[PBEsol] V2MoGe2 [P4/mbm], +2% biaxial strain in the (110) plane: density of states within about 0.2 eV of the Fermi level = 0.939 states/eV per atom, energy relative to the unstrained cell = 9.821 meV/atom, mean in-plane stress, positive in tension = 5.724 GPa
[PBEsol] In3Al3P5Sb [P3m1], +3% biaxial strain in the (10-10) plane, other dimensions held: computed band gap = 0.00 eV
[r2SCAN+rVV10] SbAl4PAs4 [Imm2], at 8 GPa: computed band gap = 0.00 eV
[PBEsol] Bi2O2Se [I4/mmm]: hole mass (harmonic mean over directions) = 0.467 m_e [expt.: hole mass 2.41 m_e (single crystal, longitudinal, ARPES)]